Within PBEsol, an Al(C) center (site 2 of 2) in GeC3O8 in C2 (1 in 6) is found to have a ΔE_sub of -4.60 eV.

A neutral Mg-on-Se antisite in kieserite-type MgH2SeO5 in C2/c (36-atom cell, from the pure elements) was studied in PBE, where its formation energy equals 4.14 eV.

Within PW91, a sheet of Zr2Te3Se (remark: doubtful: it includes the strain energy of another functional's geometry) is found to have a mixing enthalpy ΔH_mix with respect to ZrTe2 and ZrSe2 in the same 2D structure of 5.542 meV/atom.

Sn3S4Se2 in C2/m was studied in rVV10, where its calculated lowest direct band-gap energy E_dir equals 1.010 eV.

Within PBEsol, the (010) surface of NbW3Ti2C6 in C2/m (13.8 Å film) is found to have an E_vac − EF of 4.39 eV.

Within RPBE, PbGe5 in P21 is found to have a volume of 24.8 Å³/atom.

Within PET-MAD-S 1.6 (machine-learned potential), Cs2LiGaH4F2 in C2/m is found to have a volume of 16.7 Å³/atom.

Within PBEsol, the (110) surface of YPaO4 in I41/amd (3.8 Å film) is found to have a valence band maximum below the vacuum level of 5.39 eV.

Within vdW-DF, the (001) surface of PdNi2 in C2/c (6.3 Å film) is found to have an E_vac − EF of 4.99 eV.

When Mo2S3Se (alloy, P63/mmc) is measured, the optical gap is 1.79 eV (1 layer, photoluminescence). Mo2S3Se in Pmn21 was studied in rev-vdW-DF2, where its calculated largest spacing between adjacent energy levels near the Fermi level equals 0.727 eV and its calculated HOMO-LUMO gap equals 0.727 eV.

Within r2SCAN+rVV10, a Si(Al) center in AlBNP in P-6m2 (1 in 9) (remark: doubtful: the moment doesn't fit the electron count, so bands are partly filled on this k-mesh) is found to have a total magnetic moment per cell of 0.555 Bohr magnetons and a highest spin moment of any atom of 0.021 Bohr magnetons.

Ti2NbVO8 in P1 was studied in r2SCAN (remark: doubtful: it includes the strain energy of another functional's geometry), where its ΔH_mix relative to TiVO4 (Pc) and TiNbO4 (Pc) equals -56.22 meV/atom.

The (11-20) surface of In2PSb in P3m1 (6.6 Å film) was studied in PET-MAD-S 1.6 (machine-learned potential), where its E_surf equals 0.47 J m-2.

Measurements on SiO2 (amorphous) find an ionisation energy of 9.4 eV. Within PBEsol, the (100) surface of stishovite (SiO2) (6.3 Å film) is found to have a valence band maximum below the vacuum level of 8.74 eV.

Within PBE+D3(BJ), a sheet of In2SeS in Cm (2 layers) (remark: doubtful) is found to have a valence band maximum below the vacuum level of 5.78 eV.

Within PBE, SnGeSi4 in Imm2 is found to have a calculated energy gap of 0.33 eV.

A (0001) film of Al2O3 (about 13 Å thick, with Ga for the outermost Al) was studied in LDA, where its electron affinity equals 2.62 eV.

Within PBEsol, orthorhombic NiGe in Pnma is found to have a mean density of states in a window of roughly ±0.2 eV centred on EF of 0.272 states/eV per atom.

Within optB88-vdW, a sheet of TaSe2 in P63/mmc (2 layers) is found to have a cleaving energy of 0.42 J m-2.

Cu3TaSe4 in P-43m was studied in PET-OMat-S+D3(BJ) (machine-learned potential), where its enthalpy of formation equals -0.42 eV/atom.

A H(i)^× center in rock-salt TiN in Fm-3m (32-atom cell, Ti-rich) was studied in LAK (remark: doubtful: it includes the strain energy of another functional's geometry), where its formation energy equals 2.58 eV.

The (100) surface of SnSi2 in I41/amd (8.2 Å film, hydrogen-capped) was studied in WC, where its electron affinity equals 3.75 eV.

Experiment gives Mn2Sb (P4/nmm) a formation enthalpy of -27 kJ/mol (give or take 0.015, at 298 K, by direct synthesis calorimetry). Within RPBE, Mn2Sb in P4/nmm (remark: not the ground state; doubtful: it includes the strain energy of another functional's geometry) is found to have an enthalpy of formation of 0.20 eV/atom.

A (10-10) film of ZnSe (about 14 Å thick) was studied in PBEsol, where its electron affinity equals 4.05 eV.